{"compound": "ordered Sn0.5Ge0.5O2", "space_group": "Cmmm", "method": "DFT-PBEsol", "volume [Å^3/atom]": 10.8}
{"compound": "cadmium chloride", "space_group": "R-3m", "system": "under biaxial strain of -1% in the (0001) plane", "method": "r2SCAN+D3(BJ)-ATM", "volume [Å^3/atom]": 24.8, "observed": "unstrained CdCl2 (R-3m): volume 24.94 Å³/atom (diffraction)"}
{"compound": "MgZrSb2", "space_group": "R-3m", "method": "DFT-PBEsol", "volume [Å^3/atom]": 24.8}
{"compound": "rock-salt tin monosulfide", "method": "rev-vdW-DF2", "volume [Å^3/atom]": 24.5, "observed": "volume 24.39 Å³/atom (diffraction)"}
{"compound": "GeBi2Se2Te2", "space_group": "Imm2", "system": "at 2 GPa", "method": "DFT-PBEsol", "volume [Å^3/atom]": 28.9}
{"compound": "VTiSi2", "space_group": "Cmmm", "method": "DFT-PBEsol", "volume [Å^3/atom]": 13.5}
{"compound": "PdCoNi6", "space_group": "R-3m", "method": "DFT-PBEsol", "volume [Å^3/atom]": 11.1}
{"compound": "Li2PbSrH6", "space_group": "P4/mmm", "method": "PET-OMat-S (machine-learned potential)", "volume [Å^3/atom]": 10.9}
{"compound": "molybdenum phosphide", "space_group": "P-6m2", "method": "PET-MAD-S 1.6 (machine-learned potential)", "volume [Å^3/atom]": 14.4, "observed": "volume 14.35 Å³/atom (diffraction)"}
{"compound": "ordered Sn0.25Ge0.5Si0.25", "space_group": "Cm", "system": "Cm atomic arrangement with 50% mixed pairs", "method": "GFN1-xTB (tight binding)", "volume [Å^3/atom]": 25.5}
{"compound": "NbMo2ReS8", "space_group": "P-6m2", "system": "under biaxial strain of -0.8% in the (0001) plane", "method": "PBE+D3(BJ)", "volume [Å^3/atom]": 17.3}
{"compound": "TaNiAl2", "space_group": "I4/mmm", "system": "at 3 GPa", "method": "PET-OMAD-S (machine-learned potential)", "remark": "doubtful: it relaxed to a cell whose proportions differ from the given one's by over 8%", "volume [Å^3/atom]": 14.4}
{"compound": "GeGa2Te4", "space_group": "R-3m", "system": "at 4.5 GPa", "method": "rev-vdW-DF2", "volume [Å^3/atom]": 24.6}
{"compound": "W2Mo2S7Se", "space_group": "P3m1", "system": "under biaxial strain of -1.5% in the (0001) plane", "method": "PBE+D3(BJ)", "volume [Å^3/atom]": 17.2}
{"compound": "ordered Mg0.25Zn0.75O", "space_group": "I-42m", "method": "rigid-ion Morse (force field)", "volume [Å^3/atom]": 11.8}
{"compound": "B4NPSb2", "space_group": "R3m", "system": "at 1 GPa", "method": "PET-MAD-S 1.6 (machine-learned potential)", "volume [Å^3/atom]": 13.6}
{"compound": "TaRu", "space_group": "R-3m", "method": "DFT-PBEsol", "volume [Å^3/atom]": 15.7, "observed": "TaRu (P4/mmm): volume 15.79 Å³/atom (diffraction)"}
{"compound": "Li4Nb3Mn3Te2O16", "space_group": "Cm", "system": "-1.2% axial strain in the [010] direction", "method": "DFT-PBE", "remark": "not the ground state", "volume [Å^3/atom]": 12.5}
{"compound": "Ni2AgCu3", "space_group": "Pm", "system": "+2.4% biaxial strain in the (001) plane", "method": "PET-OMat-S (machine-learned potential)", "volume [Å^3/atom]": 12.8}
{"compound": "PtVGeSi", "space_group": "Pm", "method": "DFT-PBE", "volume [Å^3/atom]": 15.4}
{"compound": "Sc5Al2Sb7", "space_group": "C2/m", "method": "DFT-r2SCAN", "volume [Å^3/atom]": 25.3}
{"compound": "delta-titanium nitride", "method": "DFT (LDA)", "volume [Å^3/atom]": 9.1, "observed": "volume 9.49 Å³/atom (diffraction)"}
{"compound": "ordered PbS0.5Se0.5", "space_group": "R-3m", "method": "DFT-PBEsol", "volume [Å^3/atom]": 27.0}
{"compound": "RuIn3", "space_group": "P42/mnm", "system": "+1.5% axial strain in the [110] direction", "method": "SevenNet-l3i5 (machine-learned potential)", "volume [Å^3/atom]": 23.3}